Relaxed structures from a DFT study of Bi on Se's site in As2Se3 (C2/m)

They can include metastable forms and reference structures, such as a clean host or a free molecule. Learned potentials proposed many of the starting structures, and made any amorphous part.

A periodic cell (As20BiSe29, charge +1, atomic moments summing to 1.3 μB), relaxed in r2SCAN+rVV10:
50
Lattice="-0.8078 0 9.4708 6.8407 -9.333 0.0162 6.8407 9.333 0.0162" pbc="T T T"
Se 5.014 -1.843 0.235
Se 5.016 1.805 0.234
Se 5.075 -5.525 0.334
Se 12.037 -0.023 0.35
Se 5.073 5.484 0.334
As 9.598 -3.728 1.349
As 2.534 -1.89 1.299
As 9.575 -0.021 1.342
As 2.524 1.844 1.304
As 9.597 3.687 1.347
Se 7.186 -0.021 2.587
Se 7.15 -7.431 2.726
Se 7.131 -3.699 2.731
Se 7.131 3.657 2.724
Se 7.147 7.386 2.725
Se 3.458 -0.024 3.144
Se 10.316 -1.872 3.24
Se 10.315 1.834 3.238
Se 3.447 -3.834 3.268
Se 3.448 3.79 3.271
As 8.058 -1.86 4.071
As 1.267 -0.027 4.063
As 8.056 1.819 4.067
As 8.101 -5.536 4.17
As 8.099 5.495 4.165
As 4.741 -1.905 5.336
As 4.745 1.864 5.338
As 4.789 -5.576 5.395
As 11.751 -0.021 5.441
As 4.784 5.532 5.388
Se 2.533 -1.915 6.211
Se 2.536 1.868 6.212
Se 9.435 -3.684 6.336
Se 9.439 3.642 6.34
Se 9.55 -0.021 6.407
Se 5.88 -7.435 6.726
Se 5.874 7.389 6.723
Se 5.75 -3.716 6.757
Se 5.62 -0.023 6.804
Se 5.749 3.677 6.755
As 3.351 -3.722 8.192
As 10.304 -1.904 8.199
As 3.376 -0.017 8.197
As 10.306 1.859 8.2
As 3.348 3.674 8.195
Bi 0.51 -0.021 9.009
Se 7.957 -1.874 9.188
Se 7.959 1.828 9.185
Se 7.836 -5.597 9.255
Se 7.838 5.553 9.252

A periodic cell (As20BiSe29, atomic moments summing to 0.6 μB), relaxed in r2SCAN+rVV10 with forces of up to 0.14 eV/Å left:
50
Lattice="-0.8078 0 9.4708 6.8407 -9.333 0.0162 6.8407 9.333 0.0162" pbc="T T T"
Se 5.09 -1.844 0.229
Se 5.088 1.814 0.23
Se 5.119 -5.537 0.361
Se 12.018 -0.02 0.366
Se 5.113 5.503 0.363
As 2.563 -1.891 1.265
As 2.56 1.856 1.266
As 9.638 3.701 1.348
As 9.631 -3.735 1.354
As 9.599 -0.016 1.375
Se 7.195 -7.445 2.711
Se 7.192 -0.015 2.67
Se 7.199 7.406 2.711
Se 7.146 -3.689 2.769
Se 7.149 3.657 2.766
Se 3.504 -0.018 3.24
Se 3.486 -3.825 3.339
Se 10.366 -1.849 3.287
Se 10.367 1.814 3.288
Se 3.481 3.789 3.33
As 8.113 -1.866 4.113
As 1.287 -0.019 4.071
As 8.113 1.835 4.11
As 8.127 -5.526 4.195
As 8.129 5.489 4.195
As 4.704 -1.899 5.293
As 4.708 1.866 5.297
As 4.775 -5.601 5.375
As 11.674 -0.017 5.405
As 4.776 5.569 5.378
Se 2.532 -1.915 6.281
Se 2.533 1.879 6.278
Se 9.421 -3.689 6.354
Se 9.424 3.655 6.359
Se 9.506 -0.016 6.462
Se 5.849 -7.459 6.723
Se 5.746 -3.731 6.733
Se 5.743 3.699 6.74
Se 5.848 7.421 6.725
Se 5.612 -0.015 6.769
As 3.431 -3.713 8.197
As 10.316 -1.898 8.206
As 3.401 -0.014 8.196
As 10.321 1.862 8.203
As 3.425 3.682 8.2
Bi 0.555 -0.02 9.007
Se 7.971 -1.881 9.217
Se 7.974 1.848 9.216
Se 7.87 -5.577 9.27
Se 7.876 5.541 9.265

A periodic cell (As20BiSe29, atomic moments summing to 0.6 μB), relaxed in r2SCAN+rVV10 with forces of up to 0.12 eV/Å left:
50
Lattice="-0.8078 0 9.4708 6.8407 -9.333 0.0162 6.8407 9.333 0.0162" pbc="T T T"
Se 5.082 -1.851 0.219
Se 5.081 1.811 0.22
Se 5.095 -5.522 0.337
Se 12.031 -0.021 0.335
Se 5.093 5.48 0.34
As 9.609 -3.739 1.342
As 2.48 -1.895 1.261
As 9.59 -0.021 1.341
As 2.476 1.849 1.262
As 9.609 3.698 1.339
Se 7.2 -0.021 2.625
Se 7.195 -7.437 2.73
Se 7.197 7.393 2.73
Se 7.141 -3.693 2.759
Se 7.141 3.65 2.755
Se 3.493 -0.022 3.211
Se 3.473 -3.829 3.309
Se 10.354 -1.851 3.267
Se 10.355 1.807 3.268
Se 3.471 3.783 3.307
As 8.1 -1.867 4.091
As 1.317 -0.024 4.122
As 8.099 1.825 4.088
As 8.13 -5.522 4.214
As 8.132 5.477 4.213
As 4.737 -5.6 5.347
As 4.678 -1.902 5.277
As 4.678 1.862 5.279
As 4.736 5.556 5.348
As 11.664 -0.021 5.384
Se 2.495 -1.918 6.235
Se 2.495 1.874 6.238
Se 9.391 -3.685 6.339
Se 9.394 3.643 6.341
Se 9.496 -0.022 6.445
Se 5.836 -7.455 6.692
Se 5.704 -3.734 6.725
Se 5.587 -0.022 6.747
Se 5.705 3.693 6.727
Se 5.835 7.41 6.692
As 3.403 -3.712 8.2
As 10.309 -1.9 8.177
As 3.413 -0.018 8.225
As 10.31 1.857 8.177
As 3.398 3.668 8.202
Bi 0.527 -0.024 8.973
Se 7.962 -1.881 9.192
Se 7.963 1.838 9.191
Se 7.827 -5.574 9.263
Se 7.829 5.529 9.262

A periodic cell (As20BiSe29, charge +2, atomic moments summing to 0.7 μB), relaxed in r2SCAN+rVV10 with forces of up to 0.15 eV/Å left:
50
Lattice="-0.8078 0 9.4708 6.8407 -9.333 0.0162 6.8407 9.333 0.0162" pbc="T T T"
Se 5.092 -5.503 0.285
Se 5.133 -1.897 0.297
Se 12.304 -0.033 0.253
Se 5.14 1.867 0.282
Se 5.091 5.461 0.277
As 9.596 -3.723 1.332
As 2.387 -1.883 1.328
As 9.478 -0.021 1.323
As 2.36 1.842 1.331
As 9.595 3.683 1.333
Se 7.307 -0.02 2.481
Se 7.193 -7.421 2.787
Se 7.186 -3.728 2.777
Se 7.175 3.687 2.76
Se 7.196 7.374 2.784
Se 3.437 -0.027 3.156
Se 3.5 -3.785 3.319
Se 10.352 -1.879 3.259
Se 10.344 1.846 3.26
Se 3.506 3.738 3.325
As 8.113 -1.908 4.089
As 8.098 1.863 4.073
As 1.322 -0.028 4.204
As 8.188 -5.562 4.295
As 8.176 5.522 4.282
As 4.701 -5.559 5.294
As 4.608 -1.943 5.285
As 4.607 1.904 5.282
As 4.686 5.516 5.275
As 11.673 -0.021 5.36
Se 2.417 -1.936 6.194
Se 2.417 1.882 6.193
Se 9.375 -3.667 6.319
Se 9.391 3.628 6.343
Se 9.518 -0.016 6.43
Se 5.815 -7.42 6.646
Se 5.804 7.375 6.643
Se 5.664 -3.727 6.693
Se 5.655 3.691 6.684
Se 5.547 -0.025 6.838
As 10.388 -1.911 8.129
As 10.385 1.866 8.134
As 3.356 -3.702 8.22
As 3.355 3.651 8.218
As 3.704 -0.019 8.379
Bi 0.407 -0.021 8.936
Se 7.978 -1.881 9.208
Se 7.98 1.835 9.2
Se 7.804 -5.577 9.285
Se 7.81 5.535 9.281

A periodic cell (As40BiSe59, atomic moments summing to 0.7 μB), relaxed in r2SCAN+rVV10:
100
Lattice="-13.6814 0 -0.0324 -6.0329 9.333 -9.487 -6.0329 -9.333 -9.487" pbc="T T T"
Se -13.865 0 -18.698
As -16.206 0.004 -17.701
Se -11.829 -1.863 -16.261
Se -18.663 0.004 -16.32
Se -11.831 1.86 -16.267
Se -15.44 -1.852 -15.824
Se -22.271 -0.003 -15.842
Se -15.431 1.842 -15.832
As -10.839 -3.734 -14.887
As -17.681 -1.839 -14.909
As -10.825 0.001 -14.885
As -17.673 1.85 -14.918
As -10.847 3.736 -14.893
As -14.15 -3.787 -13.656
As -20.898 -1.863 -13.676
As -20.888 1.849 -13.677
As -14.143 3.78 -13.66
As -14.094 0 -13.637
Se -9.492 -5.603 -12.685
Se -16.351 -3.72 -12.666
Se -9.459 -1.844 -12.679
Se -16.318 -0.002 -12.681
Se -9.45 1.846 -12.684
Se -16.347 3.728 -12.665
Se -9.494 5.603 -12.688
Se -19.844 -0.008 -12.388
Se -13.109 -5.605 -12.271
Se -19.933 -3.732 -12.262
Se -13.078 -1.871 -12.295
Se -13.078 1.877 -12.302
Se -19.935 3.727 -12.258
Se -13.11 5.602 -12.271
As -8.751 -0.004 -10.884
As -8.698 -7.467 -10.819
As -15.545 -5.611 -10.82
As -8.665 -3.724 -10.817
As -15.554 -1.877 -10.822
As -15.553 1.869 -10.83
As -8.661 3.715 -10.817
As -15.544 5.599 -10.822
As -8.704 7.458 -10.822
Bi -11.43 0 -9.974
Se -17.894 -1.879 -9.871
Se -17.891 1.872 -9.873
Se -11.043 -7.457 -9.828
Se -17.888 -5.614 -9.85
Se -11.04 -3.756 -9.819
Se -11.041 3.754 -9.818
Se -17.886 5.605 -9.85
Se -11.049 7.452 -9.829
Se -14.683 -7.465 -9.199
Se -7.824 -5.6 -9.191
Se -14.695 -3.742 -9.178
Se -7.853 -1.88 -9.214
Se -14.735 -0.004 -9.16
Se -7.854 1.878 -9.217
Se -14.693 3.742 -9.178
Se -7.828 5.6 -9.19
Se -14.68 7.469 -9.197
As -10.198 -1.896 -8.286
As -10.196 1.913 -8.278
As -17.024 -7.462 -8.223
As -10.161 -5.611 -8.193
As -17.03 -3.736 -8.221
As -17.079 -0.001 -8.216
As -17.027 3.738 -8.224
As -10.169 5.625 -8.198
As -17.02 7.466 -8.226
Se -12.631 -5.612 -6.789
Se -5.824 -3.734 -6.771
Se -12.617 -1.882 -6.78
Se -5.833 0.003 -6.759
Se -12.611 1.889 -6.779
Se -5.819 3.738 -6.769
Se -12.633 5.613 -6.787
Se -16.264 -5.596 -6.366
Se -16.275 -1.862 -6.37
Se -16.27 1.856 -6.37
Se -16.259 5.588 -6.369
Se -9.403 -3.765 -6.272
Se -9.398 0.001 -6.314
Se -9.414 3.757 -6.268
As -11.64 -3.755 -5.387
As -4.819 -1.87 -5.392
As -11.608 0 -5.405
As -4.815 1.877 -5.393
As -11.647 3.763 -5.374
As -14.915 -3.742 -4.152
As -8.089 -1.852 -4.156
As -14.909 -0.007 -4.154
As -8.088 1.843 -4.154
As -14.912 3.729 -4.152
Se -10.304 -1.871 -3.185
Se -3.457 -0.001 -3.18
Se -10.304 1.869 -3.183
Se -13.909 -1.872 -2.781
Se -7.07 -0.003 -2.772
Se -13.904 1.861 -2.785
As -9.516 -0.005 -1.339
Se -11.855 -0.004 -0.36

A periodic cell (As40BiSe59, charge -1), relaxed in r2SCAN+rVV10:
100
Lattice="-13.6814 0 -0.0324 -6.0329 9.333 -9.487 -6.0329 -9.333 -9.487" pbc="T T T"
Se -13.871 0 -18.71
As -16.204 0.004 -17.71
Se -18.668 0.001 -16.313
Se -11.84 -1.859 -16.242
Se -11.839 1.864 -16.243
Se -15.432 -1.831 -15.807
Se -22.271 0.001 -15.84
Se -15.436 1.835 -15.809
As -10.845 -3.736 -14.871
As -17.68 -1.841 -14.908
As -10.825 0.002 -14.866
As -17.683 1.844 -14.906
As -10.844 3.741 -14.875
As -14.204 -3.787 -13.738
As -20.901 -1.862 -13.712
As -20.903 1.866 -13.71
As -14.202 3.787 -13.732
As -14.074 0.001 -13.622
Se -9.52 -5.606 -12.713
Se -16.39 -3.714 -12.679
Se -9.464 -1.844 -12.704
Se -16.326 0 -12.687
Se -9.466 1.844 -12.699
Se -16.392 3.711 -12.677
Se -9.515 5.605 -12.713
Se -19.861 0.003 -12.425
Se -13.146 -5.602 -12.33
Se -19.951 -3.735 -12.292
Se -13.117 -1.898 -12.298
Se -13.113 1.902 -12.297
Se -19.947 3.735 -12.294
Se -13.147 5.603 -12.326
As -15.557 -1.877 -10.859
As -8.766 0 -10.907
As -15.556 1.87 -10.855
As -8.721 -7.452 -10.835
As -15.567 -5.604 -10.848
As -8.678 -3.688 -10.784
As -8.676 3.686 -10.782
As -15.567 5.599 -10.846
As -8.72 7.448 -10.835
Bi -11.423 0.001 -10.023
Se -17.907 -5.611 -9.864
Se -17.907 -1.874 -9.887
Se -17.905 1.877 -9.887
Se -17.908 5.614 -9.862
Se -11.054 -7.448 -9.825
Se -11.059 -3.757 -9.808
Se -11.058 3.762 -9.808
Se -11.054 7.449 -9.824
Se -14.699 -7.467 -9.218
Se -7.833 -5.601 -9.192
Se -14.705 -3.752 -9.196
Se -7.868 -1.865 -9.22
Se -14.746 -0.001 -9.168
Se -7.867 1.864 -9.221
Se -14.706 3.753 -9.195
Se -7.832 5.602 -9.19
Se -14.701 7.466 -9.217
As -10.271 -1.863 -8.26
As -10.273 1.866 -8.264
As -17.035 -7.459 -8.232
As -10.168 -5.599 -8.189
As -17.036 -3.724 -8.242
As -17.073 0.002 -8.242
As -17.037 3.73 -8.242
As -10.167 5.605 -8.192
As -17.036 7.465 -8.233
Se -12.635 -5.61 -6.777
Se -5.831 -3.735 -6.752
Se -12.618 -1.894 -6.798
Se -12.619 1.903 -6.8
Se -12.633 5.616 -6.779
Se -5.849 0 -6.738
Se -5.833 3.74 -6.747
Se -16.262 -5.589 -6.365
Se -16.275 -1.858 -6.376
Se -16.276 1.861 -6.374
Se -16.264 5.593 -6.362
Se -9.416 0.003 -6.34
Se -9.399 -3.79 -6.225
Se -9.398 3.793 -6.219
As -11.643 -3.77 -5.367
As -4.821 -1.871 -5.382
As -11.637 0.001 -5.437
As -4.821 1.872 -5.379
As -11.644 3.773 -5.368
As -14.936 -3.738 -4.183
As -8.123 -1.854 -4.191
As -14.933 0 -4.179
As -8.125 1.855 -4.193
As -14.942 3.74 -4.184
Se -10.346 -1.863 -3.216
Se -3.483 -0.002 -3.198
Se -10.347 1.863 -3.213
Se -13.925 -1.866 -2.815
Se -7.104 0 -2.806
Se -13.927 1.866 -2.817
As -9.538 -0.001 -1.361
Se -11.877 0.002 -0.365

A periodic cell (As40BiSe59, charge +1), relaxed in r2SCAN+rVV10:
100
Lattice="-13.6814 0 -0.0324 -6.0329 9.333 -9.487 -6.0329 -9.333 -9.487" pbc="T T T"
Se -13.911 -0.023 -18.64
As -16.233 0.011 -17.68
Se -18.736 0.003 -16.262
Se -11.833 -1.888 -16.195
Se -11.819 1.867 -16.211
Se -15.477 -1.82 -15.778
Se -22.308 -0.009 -15.804
Se -15.47 1.817 -15.794
As -17.728 -1.805 -14.865
As -17.723 1.813 -14.877
As -10.812 -3.69 -14.753
As -10.854 -0.007 -14.812
As -10.782 3.668 -14.744
As -14.342 -3.907 -13.84
As -14.299 3.864 -13.798
As -21.131 -1.95 -13.708
As -21.121 1.946 -13.713
As -14.028 0 -13.594
Se -9.587 5.647 -12.756
Se -9.563 -5.646 -12.66
Se -9.632 -1.906 -12.718
Se -9.627 1.894 -12.729
Se -16.406 -3.677 -12.589
Se -16.252 0.004 -12.555
Se -16.4 3.681 -12.595
Se -13.219 -5.655 -12.388
Se -13.203 5.643 -12.381
Se -20.058 -3.736 -12.272
Se -13.113 -1.903 -12.298
Se -13.103 1.943 -12.318
Se -20.068 3.753 -12.289
Se -20.143 0.008 -12.187
As -15.39 -1.871 -10.868
As -8.74 -7.44 -10.809
As -15.407 1.863 -10.848
As -8.73 7.48 -10.798
As -15.547 -5.551 -10.741
As -8.73 -3.652 -10.733
As -8.743 3.638 -10.723
As -15.564 5.535 -10.738
As -8.392 -0.004 -10.625
Bi -11.79 0.011 -10.017
Se -11.06 -7.448 -9.825
Se -17.918 -5.569 -9.781
Se -11.154 -3.771 -9.778
Se -17.856 -1.857 -9.8
Se -17.836 1.857 -9.819
Se -11.16 3.776 -9.777
Se -17.918 5.566 -9.792
Se -11.067 7.444 -9.82
Se -14.709 -7.503 -9.195
Se -14.646 -3.833 -9.184
Se -7.758 -1.854 -9.193
Se -7.767 1.881 -9.205
Se -14.656 3.83 -9.171
Se -14.718 7.495 -9.177
Se -7.867 -5.528 -9.144
Se -14.41 0.01 -9.145
Se -7.882 5.527 -9.149
As -17.084 -7.466 -8.167
As -10.194 -5.611 -8.162
As -17.037 -3.701 -8.182
As -10.681 -1.877 -8.183
As -17.205 -0.008 -8.168
As -10.693 1.887 -8.16
As -17.039 3.697 -8.179
As -10.209 5.637 -8.185
As -17.078 7.464 -8.166
Se -5.658 0.021 -6.875
Se -12.675 -5.705 -6.74
Se -5.716 -3.743 -6.677
Se -12.651 -2.039 -6.719
Se -12.657 2.054 -6.694
Se -5.752 3.746 -6.727
Se -12.685 5.708 -6.718
Se -16.211 -5.631 -6.277
Se -16.192 -1.877 -6.31
Se -9.415 0.001 -6.274
Se -16.227 1.885 -6.299
Se -16.229 5.613 -6.26
Se -9.443 -3.804 -6.203
Se -9.441 3.801 -6.154
As -11.708 -3.851 -5.334
As -4.765 1.925 -5.346
As -11.725 3.861 -5.306
As -4.67 -2.001 -5.241
As -11.303 -0.01 -4.889
As -14.964 -3.712 -4.189
As -8.142 -1.831 -4.249
As -8.152 1.808 -4.239
As -14.973 3.712 -4.151
As -14.901 0.006 -4.127
Se -10.409 -1.866 -3.294
Se -10.416 1.846 -3.273
Se -3.453 0.006 -3.113
Se -13.928 -1.874 -2.775
Se -7.134 -0.015 -2.837
Se -13.917 1.869 -2.764
As -9.522 -0.005 -1.26
Se -11.894 -0.006 -0.3

A periodic cell (As40BiSe59, charge +3), relaxed in r2SCAN+rVV10:
100
Lattice="-13.6814 0 -0.0324 -6.0329 9.333 -9.487 -6.0329 -9.333 -9.487" pbc="T T T"
Se -13.879 -0.02 -18.7
As -16.241 -0.039 -17.708
Se -11.865 -1.867 -16.289
Se -11.851 1.858 -16.255
Se -18.672 0.011 -16.246
Se -15.45 -1.894 -15.868
Se -15.487 1.983 -15.885
Se -22.3 -0.013 -15.846
As -10.898 -3.726 -14.909
As -17.674 -1.871 -14.881
As -10.868 -0.012 -14.899
As -17.717 1.876 -14.859
As -10.865 3.711 -14.852
As -14.106 -3.853 -13.59
As -20.757 -1.858 -13.625
As -14.13 0.085 -13.639
As -20.925 1.808 -13.601
As -14.001 3.766 -13.481
Se -16.29 -3.753 -12.727
Se -9.376 -1.864 -12.71
Se -16.353 0.007 -12.748
Se -16.278 3.743 -12.678
Se -9.549 5.587 -12.693
Se -9.437 -5.528 -12.639
Se -9.523 1.778 -12.636
Se -12.975 -1.779 -12.427
Se -13.069 -5.621 -12.175
Se -19.843 -3.735 -12.232
Se -19.901 -0.014 -12.231
Se -13.075 1.824 -12.185
Se -19.985 3.707 -12.242
Se -13.047 5.596 -12.102
As -8.961 -0.101 -10.919
As -8.695 7.47 -10.852
As -8.701 -7.492 -10.813
As -8.743 -3.761 -10.835
As -15.596 -1.863 -10.75
As -15.611 1.887 -10.776
As -8.673 3.736 -10.824
As -15.561 5.614 -10.758
As -15.552 -5.629 -10.736
Se -11.128 -3.696 -10.082
Bi -11.647 -0.981 -9.916
Se -11.079 -7.473 -9.822
Se -17.896 -5.58 -9.783
Se -17.875 -1.868 -9.811
Se -17.931 1.851 -9.801
Se -11.066 3.692 -9.822
Se -17.904 5.594 -9.834
Se -11.097 7.472 -9.801
Se -14.683 -3.7 -9.163
Se -14.711 -0.004 -9.169
Se -7.863 1.92 -9.196
Se -7.857 5.615 -9.226
Se -14.686 -7.447 -9.144
Se -7.911 -5.613 -9.148
Se -7.693 -1.85 -9.073
Se -14.713 3.677 -9.147
Se -14.691 7.456 -9.136
As -10.099 2.021 -8.258
As -17.043 -7.496 -8.181
As -10.216 -5.724 -8.196
As -17.052 3.766 -8.18
As -10.217 5.674 -8.241
As -17.043 7.462 -8.186
As -17.038 -3.765 -8.143
As -17.108 0.045 -8.134
As -9.67 -1.792 -7.809
Se -5.85 3.743 -6.769
Se -12.665 5.578 -6.772
Se -12.719 -5.569 -6.716
Se -5.791 -3.741 -6.728
Se -12.704 -1.831 -6.657
Se -5.795 0.011 -6.747
Se -12.719 1.816 -6.656
Se -9.471 3.586 -6.423
Se -16.287 5.599 -6.357
Se -16.264 -5.613 -6.303
Se -9.427 -3.7 -6.303
Se -16.25 -1.85 -6.269
Se -16.29 1.885 -6.306
Se -9.325 0.001 -6.176
As -11.739 -3.724 -5.368
As -4.853 1.891 -5.367
As -11.709 3.714 -5.397
As -4.791 -1.882 -5.311
As -11.669 0.006 -5.301
As -14.976 -3.749 -4.185
As -14.952 0.016 -4.159
As -14.831 3.757 -4.109
As -8.008 -1.875 -4.007
As -8.003 1.831 -4.009
Se -3.498 0.037 -3.177
Se -10.269 1.858 -3.157
Se -10.268 -1.883 -3.108
Se -13.981 -1.872 -2.768
Se -13.919 1.872 -2.728
Se -7.027 -0.021 -2.649
As -9.538 -0.022 -1.278
Se -11.871 0.01 -0.34

A periodic cell (As40BiSe59, charge +2, atomic moments summing to 0.7 μB), relaxed in r2SCAN+rVV10:
100
Lattice="-13.6814 0 -0.0324 -6.0329 9.333 -9.487 -6.0329 -9.333 -9.487" pbc="T T T"
Se -13.872 0.008 -18.741
As -16.23 -0.029 -17.789
Se -11.828 -1.851 -16.308
Se -18.674 0.015 -16.307
Se -11.833 1.869 -16.296
Se -15.48 1.977 -15.956
Se -15.444 -1.881 -15.921
Se -22.269 0.009 -15.857
As -10.845 -3.713 -14.912
As -17.664 -1.856 -14.923
As -10.843 0.007 -14.93
As -17.718 1.866 -14.918
As -10.852 3.73 -14.9
As -20.766 -1.833 -13.692
As -14.072 0.033 -13.664
As -20.868 1.851 -13.674
As -14.112 -3.802 -13.65
As -14.009 3.762 -13.538
Se -16.33 -3.735 -12.755
Se -16.323 0.019 -12.817
Se -9.499 -5.529 -12.68
Se -9.347 -1.821 -12.72
Se -9.446 1.814 -12.668
Se -16.27 3.728 -12.693
Se -9.496 5.577 -12.701
Se -13.041 -1.848 -12.408
Se -19.789 0.024 -12.373
Se -19.886 -3.715 -12.27
Se -19.923 3.731 -12.285
Se -13.07 -5.553 -12.202
Se -13.031 1.799 -12.225
Se -13.043 5.597 -12.182
As -8.7 -7.441 -10.872
As -8.762 -0.005 -10.903
As -8.673 3.728 -10.855
As -8.668 7.475 -10.876
As -15.545 -5.605 -10.805
As -8.705 -3.604 -10.828
As -15.598 -1.869 -10.812
As -15.576 1.88 -10.808
As -15.531 5.619 -10.8
Bi -11.473 -0.488 -10.053
Se -11.063 -7.442 -9.862
Se -11.07 -3.316 -9.924
Se -17.894 -1.861 -9.862
Se -17.901 1.874 -9.853
Se -17.876 5.611 -9.855
Se -11.068 7.467 -9.871
Se -17.892 -5.593 -9.837
Se -11.025 3.645 -9.849
Se -14.668 -7.42 -9.189
Se -7.876 -5.603 -9.187
Se -14.693 -3.679 -9.2
Se -14.724 -0.014 -9.187
Se -7.817 1.898 -9.185
Se -14.687 3.689 -9.186
Se -7.841 5.623 -9.225
Se -14.661 7.465 -9.179
Se -7.731 -1.851 -9.133
As -10.188 5.663 -8.274
As -17.021 -7.458 -8.225
As -10.152 -5.715 -8.21
As -17.035 -3.738 -8.205
As -17.079 0.03 -8.185
As -10.051 1.977 -8.195
As -17.031 3.765 -8.213
As -17.014 7.48 -8.223
As -9.866 -1.841 -7.922
Se -5.808 -3.734 -6.762
Se -5.811 3.756 -6.766
Se -12.657 5.586 -6.796
Se -12.691 -5.563 -6.734
Se -12.575 -1.851 -6.707
Se -5.805 0.014 -6.74
Se -12.66 1.823 -6.706
Se -16.253 -5.587 -6.356
Se -16.257 1.878 -6.351
Se -9.445 3.65 -6.424
Se -16.246 5.611 -6.377
Se -9.38 -3.742 -6.266
Se -16.251 -1.851 -6.343
Se -9.302 0.023 -6.188
As -11.661 -3.754 -5.353
As -4.798 -1.866 -5.372
As -4.806 1.9 -5.372
As -11.695 3.735 -5.42
As -11.604 0.01 -5.326
As -14.915 -3.741 -4.19
As -14.922 0.027 -4.195
As -14.909 3.783 -4.154
As -8.025 -1.849 -4.085
As -7.997 1.869 -4.06
Se -3.471 0.02 -3.219
Se -10.255 1.882 -3.173
Se -10.261 -1.866 -3.146
Se -13.936 -1.857 -2.797
Se -13.93 1.897 -2.789
Se -7.017 0.008 -2.716
As -9.505 0.005 -1.314
Se -11.843 0.015 -0.371

A periodic cell (As20BiSe29, charge +1), relaxed in r2SCAN+rVV10 with forces of up to 0.12 eV/Å left:
50
Lattice="-0.8078 0 9.4708 6.8407 -9.333 0.0162 6.8407 9.333 0.0162" pbc="T T T"
Se 4.931 -5.643 0.277
Se 4.993 -1.932 0.334
Se 11.806 0.093 0.321
Se 5.145 1.816 0.338
Se 4.998 5.641 0.367
As 9.437 0.031 1.238
As 9.441 3.664 1.23
As 9.565 -3.631 1.399
As 2.758 -2.01 1.354
As 2.861 1.773 1.608
Se 7.248 -7.491 2.737
Se 6.998 0.006 2.71
Se 6.964 3.749 2.735
Se 7.027 -3.71 2.756
Se 7.026 7.508 2.783
Se 3.346 -3.71 3.08
Se 10.209 -1.876 3.064
Se 10.19 1.892 3.082
Se 3.511 -0.077 3.328
Se 3.423 3.886 3.392
As 7.969 -1.829 4.075
As 1.227 -0.048 4.144
As 7.995 1.88 4.076
As 7.937 5.578 4.083
As 8.037 -5.48 4.171
As 4.851 -5.528 5.41
As 11.744 -0.029 5.435
As 5.021 1.844 5.413
As 4.936 -1.841 5.463
As 4.869 5.555 5.512
Se 9.479 -0.011 6.157
Se 9.439 3.777 6.163
Se 2.661 -1.821 6.311
Se 2.776 1.848 6.308
Se 9.466 -3.721 6.383
Se 5.827 -7.449 6.71
Se 6.003 -0.02 6.711
Se 5.899 3.742 6.829
Se 5.8 -3.741 6.852
Se 5.828 7.469 6.852
As 3.312 -3.695 8.14
As 3.318 0.053 8.135
As 10.157 -1.951 8.165
As 10.161 1.84 8.164
As 3.381 3.55 8.278
Bi 0.632 0.455 9.017
Se 7.793 1.86 9.059
Se 7.833 -6.024 9.162
Se 7.83 -1.935 9.15
Se 7.816 5.704 9.151

A periodic cell (As40BiSe59, charge +3), relaxed in r2SCAN+rVV10:
100
Lattice="-13.6814 0 -0.0324 -6.0329 9.333 -9.487 -6.0329 -9.333 -9.487" pbc="T T T"
Se -13.837 -0.012 -18.7
As -16.208 -0.057 -17.727
Se -11.826 -1.834 -16.277
Se -18.653 -0.034 -16.312
Se -11.805 1.885 -16.262
Se -15.444 -1.917 -15.864
Se -15.413 1.864 -15.904
Se -22.273 -0.001 -15.822
As -10.848 -3.677 -14.865
As -17.697 -1.881 -14.921
As -10.842 0.027 -14.891
As -17.642 1.764 -14.866
As -10.803 3.73 -14.86
As -14.072 -3.783 -13.553
As -20.825 -1.828 -13.588
As -14.158 0.07 -13.648
As -20.906 1.816 -13.586
As -13.996 3.788 -13.61
Se -16.382 3.795 -12.936
Se -16.28 -3.743 -12.67
Se -16.365 -0.006 -12.745
Se -9.47 5.595 -12.701
Se -9.43 -5.525 -12.631
Se -9.408 -1.83 -12.626
Se -9.473 1.811 -12.61
Se -13.031 -1.772 -12.372
Se -19.871 -3.703 -12.219
Se -19.87 0.008 -12.236
Se -13.132 1.896 -12.24
Se -19.937 3.732 -12.242
Se -13.068 5.587 -12.179
Se -13.025 -5.578 -12.145
As -8.761 -3.725 -10.871
As -8.688 3.744 -10.885
As -8.646 7.486 -10.852
As -8.636 -7.475 -10.8
As -15.522 -5.611 -10.755
As -15.62 -1.873 -10.797
As -15.582 5.69 -10.756
As -8.866 -0.04 -10.702
As -15.631 1.877 -10.709
Se -11.124 -3.755 -10.028
Se -11.048 3.708 -9.875
Se -11.046 7.466 -9.863
Se -11.025 -7.467 -9.815
Se -17.853 -5.573 -9.786
Se -17.886 -1.857 -9.794
Se -17.965 1.863 -9.756
Se -17.914 5.636 -9.817
Bi -11.746 -1.096 -9.625
Se -7.842 -5.618 -9.17
Se -14.656 -3.632 -9.157
Se -14.726 0.119 -9.239
Se -7.854 1.918 -9.187
Se -7.844 5.621 -9.212
Se -14.681 7.425 -9.175
Se -14.641 -7.425 -9.13
Se -7.67 -1.798 -9.102
Se -14.732 3.716 -9.149
As -10.114 2.041 -8.277
As -10.18 5.673 -8.272
As -16.999 -7.451 -8.173
As -10.131 -5.755 -8.182
As -17.053 7.503 -8.176
As -16.987 -3.733 -8.137
As -17.155 0.052 -8.109
As -17.057 3.799 -8.15
As -9.606 -1.803 -7.747
Se -12.659 -1.672 -6.839
Se -12.679 5.597 -6.817
Se -5.744 -3.722 -6.727
Se -5.758 0.029 -6.73
Se -12.722 1.928 -6.737
Se -5.832 3.784 -6.704
Se -12.573 -5.604 -6.593
Se -9.488 3.616 -6.429
Se -16.209 -5.593 -6.336
Se -9.224 -3.758 -6.262
Se -16.218 -1.829 -6.297
Se -16.28 1.912 -6.303
Se -16.266 5.614 -6.348
Se -9.321 0.062 -6.213
As -11.731 0.054 -5.458
As -11.731 3.767 -5.44
As -4.742 -1.87 -5.311
As -4.82 1.931 -5.34
As -11.42 -3.945 -5.16
As -14.881 -3.731 -4.173
As -14.895 0.034 -4.151
As -14.826 3.78 -4.102
As -7.985 -1.827 -4.019
As -7.955 1.878 -3.981
Se -3.44 0.034 -3.184
Se -10.236 -1.807 -3.12
Se -10.218 1.897 -3.106
Se -13.906 -1.854 -2.778
Se -13.884 1.894 -2.73
Se -6.984 0.02 -2.635
As -9.498 0.044 -1.275
Se -11.837 0.035 -0.336
